ferroelectric (NH4)2SO4: calculated and measured properties

Volume
- calculated, r2SCAN+rVV10: 8.01 Å³/atom
- expt.: 8.27 Å³/atom (180 K, diffraction)